DFT results

crystal; symmetry; case; functional; remark; result; measured
LiAgCu; Imma, orthorhombic; -; LDA; doubtful: it includes the strain energy of another functional's geometry; E_f 0.0 eV/atom; -
Y2TaNbO8; C2, monoclinic; +3% strain applied along the [010] axis; r²SCAN; -; "cell parameter a 6.994 Å; cell parameter along the b axis 11.31 Å; unit cell dimension c 5.044 Å; ρ 6.405 g/cm3; mean NN distance 1.956 Å; minimum distance from Ta to its nearest neighbors 1.870 Å"; -
Cs2HgF4; I4/mmm, tetragonal; at 2 GPa; r²SCAN; -; CBM effective mass 0.59 m0; -
HfGe2SiO8; Pmmm; -; SevenNet-l3i5 (machine-learned potential); -; "Voigt–Reuss–Hill shear modulus 116.6 GPa; polycrystalline Young's modulus (Hill) 297.6 GPa"; -
ordered Na0.8Li0.2Br; I4/mmm, tetragonal; -; HSE06+D3(BJ); -; calculated band gap 5.3 eV; -
PtNi2Cu; P-6m2, hexagonal; -; r²SCAN; -; "density of states within about 0.2 eV of the Fermi energy 0.878 states/eV per atom; mean Fermi velocity ⟨v_F⟩ 3.385 10⁵ m/s; DOS spin polarization near E_F -61.91 %; maximum site-projected spin moment 0.850 Bohr magnetons"; -
fluorite-type CoSi2; Fm-3m; -; r²SCAN; -; atomic volume 13 Å³ per atom; volume = 12.87 Å³/atom (diffraction)
α-CdSO4; -; -4.5% strain applied along the [001] axis; PBE0@PBE; -; calculated direct band gap 5.947 eV; -
Ag2ClF; P4/mmm, tetragonal; -; PBE; -; "direction-averaged hole mass m_h (harmonic mean) 0.684 m0; Voigt–Reuss–Hill shear modulus 5.88 GPa; polycrystalline Young's modulus (Hill) 16.95 GPa; c11 51.02 GPa; c12 41.84 GPa"; -
TiSnS3Se; P3m1, trigonal; ε_biax = +2.4% in the (0001) plane; PBE+D3(BJ); -; "strain energy E_s 9.943 meV/atom; average in-plane stress (tensile positive) 3.086 GPa"; -
B2 TiZn; -; -; CHGNet 0.3.0 (machine-learned potential); -; atomic volume 16 Å³ per atom; -
CsRbO; F-43m, cubic; -; SevenNet-l3i5 (machine-learned potential); without LO-TO splitting; top zone-centre optical mode 130 cm⁻¹; -
Zr3SiO8; Pmm2, orthorhombic; -; PBEsol; -; calculated band gap 2.7 eV; -
ordered Sn0.5Si0.5O2; Cmmm, orthorhombic; -; r²SCAN; -; CBM effective mass 0.30 m0; -
NbSiC2; P3m1, trigonal; -; PBEsol; doubtful; unit cell dimension c 10.92 Å; -
ordered Ga0.25Al0.75N; P-43m, cubic; ε_biax = +1.6% in the (001) plane; PBE; -; direction-averaged hole mass m_h (harmonic mean) 0.611 m0; -
V6CN5; P2/m, monoclinic; ε_biax = -1% in the (001) plane; r²SCAN; -; atomic volume 9 Å³ per atom; -
Al4AsP3; P-43m; -; PBEsol; -; E_f -0.5 eV/atom; -
Ba3HfTi2O9; Pmm2; -2.4% biaxial strain in the (100) plane; PBE; -; "maximum distance from Ba to its first-shell neighbors 3.004 Å; relative change in the (100) interplanar spacing 1.526 %"; -
rhombohedral As; -; +2.4% strain applied along the [1-100] axis; PBE+D4; -; "strain energy E_s 4.286 meV/atom; uniaxial stress (+ tensile, − compressive) 2.596 GPa"; -
Pb3Ti2SnO9; Cm, monoclinic; ε_biax = +1.5% in the (001) plane; PBE; -; atomic volume 15 Å³ per atom; -
Re2MoO9; P4/mmm, tetragonal; -; LDA; -; E_f -2.1 eV/atom; -
Pb2ZrNbO6; P4/mmm; +2% biaxial strain in the (001) plane; AM05; -; density of states within about 0.2 eV of the Fermi energy 0.462 states/eV per atom; -
Na2PtH6; Fm-3m, cubic; ε_biax = +2% in the (001) plane; PBEsol; -; "lowest optical-branch frequency at the BZ center (negative for an imaginary mode) 130.6 cm⁻¹; one-third of the trace of the high-frequency dielectric tensor 3.372; direction-averaged n(0) 1.836; double refraction (n_e − n_o) 0.001"; -
rutile-type VF2; -; ε_biax = +1% in the (001) plane; MACE-MPA-0 (machine-learned potential); -; atomic volume 13 Å³ per atom; unstrained VF2 (P42/mnm): volume = 12.44 Å³/atom (diffraction)
CoAuSi4; R-3m, rhombohedral; -; r²SCAN; -; calculated band gap 0.0 eV; -
ZrTi2TaVN5; Imm2, orthorhombic; -4.5% strain applied along the [001] axis; PBE; -; magnetization M 0.1 Bohr magnetons per atom; -
ordered Sn0.9Si0.1; R3m, rhombohedral; -; PET-OMAD-S (machine-learned potential); -; atomic volume 33 Å³ per atom; -
K2NiAs2; Cmcm; +1.2% biaxial strain in the (100) plane; LDA; -; atomic volume 25 Å³ per atom; unstrained K2NiAs2 (Cmcm): volume = 26.32 Å³/atom (diffraction)
WSnS3Se; P3m1; -2% biaxial strain in the (0001) plane; vdW-DF-cx; -; density of states within about 0.2 eV of the Fermi energy 0.314 states/eV per atom; -
bcc Mg; -; -; MEAM (force field); -; atomic volume 23 Å³ per atom; Mg (P63/mmc): volume = 23.79 Å³/atom (diffraction)
MnFe2Ni9; Cmmm, orthorhombic; ε_biax = -0.5% in the (001) plane; MEAM (force field); -; "strain energy E_s 0.446 meV/atom; average in-plane stress (tensile positive) -1.276 GPa"; -